With DFT (r2SCAN), we obtain for BiCaTi (P4/nmm) a volume of 26.2 Å³/atom.
Calculations on AcCl<sub>2</sub>H (P6<sub>3</sub>/mmc) with DFT (r2SCAN) yield an electronic permittivity by r2SCAN of 3.06.
Calculations on AgCl<sub>2</sub>Cu (R3m) with r2SCAN+rVV10 yield a net moment of 0.00 μB/atom.
With DFT (r2SCAN), we obtain for EuHfN<sub>4</sub>Zr<sub>2</sub> (R-3m) an energy of formation of -1.83 eV/atom.
Calculations on CsCl (Amm2) with hybrid DFT (HSE06) yield a theoretical least direct gap of 6.26 eV. In experiments on CsCl (Pm-3m), the band gap is 8.4 eV (approximate, exciton absorption not clearly separated, optical absorption).
Calculations on Na3Ba2V2Se8 (P1) with DFT (r2SCAN) yield a net moment of 0.07 μB/atom.
Calculations on AsI<sub>3</sub> (Pnma) with r2SCAN+rVV10 yield a volume of 39.6 Å³/atom. Measurements on AsI3 (R-3) find a volume of 40.19 Å³/atom (diffraction).
With DFT-PBE, we obtain for FeNaO<sub>3</sub> (Pnma) a largest atomic moment of 2.03 μB, a magnetisation of 0.00 T, a size of the spin polarisation at Fermi level of 0.0 % and a lead of parallel spins over the best other order of -7 meV per magnetic atom.
Calculations on H<sub>6</sub>K<sub>3</sub>Nb (P2<sub>1</sub>/c) with DFT (r2SCAN) yield a largest atomic moment of 0.71 μB, a magnetisation of 0.00 T and a lead of parallel spins over the best other order of -2 meV per magnetic atom.
Calculations on FeMgMnO<sub>4</sub> (Imma) with r2SCAN+U yield an energy of formation of -2.18 eV/atom.
With r2SCAN+rVV10, we obtain for AuHgI<sub>3</sub> (P2<sub>1</sub>) (treated as non-magnetic) a bulk modulus of 13 GPa.
With DFT (r2SCAN), we obtain for HfNW (P4/nmm) a net moment of 0.00 μB/atom.